We ran rev-vdW-DF2 on 1T-TiSe2 [P-3m1] (+1.5% uniaxial strain along [1-100]) and found that its V/N is 22 Å³/atom. As measured, unstrained TiSe2 (P-3m1) has a volume of 21.80 Å³/atom (diffraction).
When VTiNbS6 [Cm] is calculated with rev-vdW-DF2, the V/N is 18 Å³/atom.